PW91 predicts that SnSe2 (I-42d) has a computed smallest direct gap of 1.369 eV. Experimentally, SnSe2 (P-3m1) has a smallest direct gap of 1.62 eV (optical measurement). PBEsol gives a sheet of Ge4H (with F for the outermost H) a computed smallest direct gap of 0.162 eV. r2SCAN gives cubic BAs a computed smallest direct gap of 3.439 eV. Experiment gives it a smallest direct gap of 4.12 eV (zinc blende, 300 K, spectroscopic ellipsometry). r2SCAN predicts that the (010) surface of GeZrO4 (Cmmm) (6.7 Å film) has a computed smallest direct gap of 2.367 eV. PBEsol predicts that the Cd3SeTe2 (010) surface (#44) (13.8 Å film) has a computed smallest direct gap of 0.984 eV. HSE06@PBE gives the (11-20) surface of Al2CO (P-6m2) (3.5 Å film) a computed smallest direct gap of 3.561 eV. HSE06@PBE gives PbSn3O4 (#99) a computed smallest direct gap of 0.694 eV. HSEsol gives the (110) surface of Pb2SSe (P4/mmm) (6.0 Å film) a computed smallest direct gap of 1.809 eV. When bulk PbS0.5Se0.5 (alloy, Fm-3m) is measured, the band gap is 0.33 eV (300 K). PBEsol gives the ScAlN2 (110) surface (#123) (8.7 Å film) a computed smallest direct gap of 1.302 eV. PBE0@PBE predicts that the CuPt-ordered InAlP2 (11-20) surface (#160) (4.0 Å film) has a computed smallest direct gap of 3.598 eV. Experimentally, Al0.5In0.5P (alloy, F-43m) has a smallest direct gap of 2.69 eV (film, 5 K). PBE+D3(BJ) gives a sheet of Hf2ZrS6 (#162) (1 layer) a computed smallest direct gap of 1.724 eV. LDA predicts that Hg2Zn3S5 (#160) has a computed smallest direct gap of 0.191 eV. HSE06 predicts that the alpha-V2O5 (010) surface (11.7 Å film) has a computed smallest direct gap of 3.015 eV. Measurements on bulk V2O5 (Pmmn) find a smallest direct gap of 2.3 eV (powder, diffuse reflectance). MS2 predicts that the In3Al2GaP3As3 (010) surface (#8) (12.3 Å film) has a computed smallest direct gap of 1.735 eV. PBE+D3 gives the SnO2 (100) surface (#87) (5.4 Å film) a computed smallest direct gap of 0.368 eV. Experiment gives bulk SnO2 (tetragonal, P42/mnm) a band gap of 3.6 eV. revPBE+D3(BJ) gives the hexagonal Rb3Sb (0001) surface (22.3 Å film) a computed smallest direct gap of 0.503 eV. Measurements on bulk Rb3Sb (β, Fm-3m) find a band gap of 1.0 eV. r²SCAN+D3(BJ) predicts that a sheet of Sb2SSeTe (Pm) (2 layers) has a computed smallest direct gap of 0.601 eV. HSE06@PBE gives InGaSe2 (#8) a computed smallest direct gap of 1.100 eV. HSE06 predicts that the Si-III (110) surface (7.0 Å film, hydrogen-capped) has a computed smallest direct gap of 1.803 eV. Measurements on bulk Si (BC8, Ia-3) find a band gap of 0.03 eV (direct). HSEsol gives the Al2AsSb (11-20) surface (#156) (8.4 Å film) a computed smallest direct gap of 1.990 eV. MS2 predicts that HfZrSe4 (#11) has a computed smallest direct gap of 0.494 eV. r2SCAN gives the SnSi3 (010) surface (#42) (19.3 Å film, hydrogen-capped) a computed smallest direct gap of 0.707 eV. WC predicts that ZrTiO4 (#13) has a computed smallest direct gap of 2.850 eV. In experiments on ZrTiO4 (alloy, Pbcn), the band gap is 3.65 eV (diffuse reflectance at room temperature). HSE06 gives a sheet of Sb4AsTe4Br (#8) (2 layers) a computed smallest direct gap of 0.495 eV. HSE06@PBE gives the rock-salt PbSe (001) surface (15.3 Å film) a computed smallest direct gap of 0.987 eV. As measured, bulk PbSe (rocksalt, Fm-3m) has a smallest direct gap of 0.29 eV (300 K). r2SCAN predicts that the GaAl2As3 (100) surface (#119) (10.0 Å film) has a computed smallest direct gap of 1.544 eV. HSE06 gives the (11-20) surface of GaAlN2 (P3m1) (9.4 Å film) a computed smallest direct gap of 3.610 eV. PBEsol gives the (010) surface of CaMgF4 (Cmmm) (10.7 Å film) a computed smallest direct gap of 5.638 eV. HSE06@PBE gives rhombohedral perovskite BiAlO3 a computed smallest direct gap of 4.039 eV. HSE06@PBE predicts that the SiGe (10-10) surface (#166) (3.4 Å film, hydrogen-capped) has a computed smallest direct gap of 3.069 eV. PBEsol gives a (10-10) film of InSb (about 12 Å thick, with Bi for the outermost Sb) a computed smallest direct gap of 0.398 eV. HSE06@PBE predicts that the wurtzite ZnO (10-10) surface (8.5 Å film) has a computed smallest direct gap of 2.629 eV. Experiment gives bulk ZnO (P63mc) a band gap of 3.4 eV.